DFT results

At the SevenNet-0 (machine-learned potential) level, ilmenite-type MnTiO3 shows an atomic volume of 11.2 Å³/atom. In experiments on MnTiO3 (R-3), the volume is 10.89 Å³/atom (diffraction).
At the DFT-LDA level, a 2D sheet of PbPSe3 shows an ionisation energy of 5.79 eV.
At the PET-OMat-S (machine-learned potential) level, tetragonal Mn2CoPd (P4/mmm, No. 123) shows a single-crystal elastic constant C44 of 94.07 GPa, a Voigt-Reuss-Hill Poisson ratio ν_VRH of 0.313, a longitudinal sound speed in the polycrystalline material of 5.306 km/s, a transverse wave speed c_T in a polycrystalline solid of 2.769 km/s and a Θ_D (elastic) of 387.6 K.
According to DFT (PBE), tetragonal Mn3SnO (P-4m2, No. 115) (remark: doubtful) has an E_f of -0.32 eV per atom.